Task: estimate the DFT (r2SCAN) result for Ga4Si3GeO14 (R-3m).
Answer: CBM effective mass 0.29 m_0

Task: estimate the DFT (r2SCAN) result for TiPt6Sn (P4/mmm).
Answer: volume per atom 15.7 Å³/atom

Task: estimate the PBEsol+SOC result for KFe2S2 (I4/mmm).
Answer: density of states within about 0.2 eV of the Fermi energy 0.366 states/eV per atom

Q: What does rMS-RPBEl give for IrCo3 (Pm-3m)?
A: The magnetic moment is 1.55 μB per atom.

Task: estimate the SOGGA result for Hf2SnSe6 (C2/m) (on the lattice of Hf2TiSe6) (remark: doubtful: the gap is so narrow that the bands may be crossed or inverted).
Answer: calculated direct band gap 0.391 eV

Task: estimate the DFT (r2SCAN) result for Sn4Se3Te (Cmmm) (+2.4% biaxial strain in the (010) plane).
Answer: longest Se bond length in the first coordination shell 3.127 Å and out-of-plane strain ε⊥ for the (010) orientation -0.304 %

Q: What does DFT (r2SCAN) give for Ta5Nb3N8 (Amm2)?
A: The cell parameter a is 5.611 Å, the unit cell dimension b is 5.913 Å, the length of lattice vector c is 10.24 Å, the density is 12.66 g/cm³ and the mean nearest-neighbour distance is 2.202 Å.

Q: What does DFT (r2SCAN) give for Sc2PdRh (P4/mmm) (on the lattice of Sc2NiPd)?
A: The mean nearest-neighbour distance is 2.789 Å and the ⟨d⟩ from the Rh site to its 14 NNs is 2.964 Å.

Task: estimate the SCAN+rVV10 result for Ga2O2ClBr (Pmm2) (remark: doubtful).
Answer: hole effective mass mh* harmonically averaged over directions 1.280 m_0

Q: What does SevenNet-l3i5 (machine-learned potential) give for GaInCr2O8 (P-3m1)?
A: The lowest optical-branch frequency at the BZ center (negative for an imaginary mode) is -77.70 1/cm.

Task: estimate the MACE-MPA-0+D3(BJ) (machine-learned potential) result for ScBi3Sb2S9 (P3m1) (remark: without LO-TO splitting).
Answer: maximum zone-center phonon frequency (no LO-TO splitting) 329 1/cm

Task: estimate the SevenNet-l3i5 (machine-learned potential) result for Hf6CdBi2 (P-62m) (remark: doubtful: it relaxed to a cell whose proportions differ from the given one's by over 8%).
Answer: formation energy -0.05 eV atom⁻¹

Q: What does BEEF-vdW give for TiV5 (Cmmm)?
A: The calculated band-gap energy is 0.00 eV.

Task: estimate the DFT (PBEsol) result for Zr5TaGe4 (P4/m) (-2% biaxial strain in the (001) plane).
Answer: elastic strain energy 13.37 meV/atom and ⟨σ∥⟩ (tension positive) -5.909 GPa

Q: What does DFT (r2SCAN) give for TaNbCo4 (P-3m1)?
A: The formation energy is -0.10 eV atom⁻¹.

Q: What does DFT (r2SCAN) give for Pt6GeSi2 (Fmmm) (+1.6% biaxial strain in the (001) plane) (remark: doubtful)?
A: The elastic strain energy is 10.35 meV/atom.

Task: estimate the DFT (r2SCAN) result for La2FeAlO6 (C2/m) (+1% biaxial strain in the (001) plane).
Answer: longest La bond length in the first coordination shell 2.548 Å and out-of-plane strain ε⊥ for the (001) orientation -0.652 %

Task: estimate the BEEF-vdW result for Pd8Sn2Bi (C2/m) (+1.6% uniaxial strain along [100], other dimensions held).
Answer: calculated band-gap energy 0.00 eV

Q: What does PBEsol+DMFT give for NbSnS2Se2 (C2/m) (+4.5% shear strain between [010] and [001])?
A: The highest long-lived on-site d-electron moment in the paramagnetic (PM) phase is 0.205 Bohr magnetons, the maximum equal-time d-shell moment is 1.683 Bohr magnetons and the mass enhancement m*/m is 1.138.

Q: What does hybrid DFT (HSE06) give for Hf3S5Te (P3m1)?
A: The calculated band-gap energy is 0.00 eV.

Q: What does DFT (PBEsol) give for ZrNbC (P-3m1)?
A: The volume per atom is 15.1 Å³/atom.

Q: What does SevenNet-0 (machine-learned potential) give for CuHgF5 (C2/m)?
A: The volume per atom is 14.5 Å³/atom.

Task: estimate the PET-OMat-S (machine-learned potential) result for Fe3Ag5CoNi (Pm).
Answer: formation energy 0.38 eV atom⁻¹

Q: What does HSE06+D3 give for C2H9N4O4P (Cc) (at 1 GPa)?
A: The volume per atom is 8.5 Å³/atom.
In the lab, C2H9N4O4P (Cc) at ambient pressure shows a volume of 9.31 Å³/atom (293 K, diffraction).

Q: What does r2SCAN+SOC give for VMnIrRh (Pmmm) (remark: doubtful)?
A: The magnetic moment is 0.48 μB per atom.

Q: What does DFT (r2SCAN) give for CrHgO2 (R-3m)?
A: The formation energy is -1.60 eV atom⁻¹.

Q: What does HISS give for CrTi3P4 (P2/m) (remark: not the ground state)?
A: The magnetic moment is 0.49 μB per atom.

Task: estimate the SCAN result for Cd3SbBr3 (Pm-3m).
Answer: volume per atom 28.1 Å³/atom

Q: What does BEEF-vdW give for K3Tl3H4F2 (C2) (remark: doubtful: the gap is so narrow that the bands may be crossed or inverted)?
A: The calculated direct band gap is 0.488 eV.

Q: What does optB88-vdW give for C12H12S4 (P21/c) (at 6 GPa)?
A: The CBM effective mass is 4.48 m_0.

Task: estimate the hybrid DFT (HSE06) result for Cd2SnZnO4 (P2/m) (at 16 GPa).
Answer: density of states within about 0.2 eV of the Fermi energy 0.017 states/eV per atom

Q: What does hybrid DFT (HSE06) give for Ru2PtNiAl4 (P4mm)?
A: The lowest optical-branch frequency at the BZ center (negative for an imaginary mode) is 75.84 1/cm.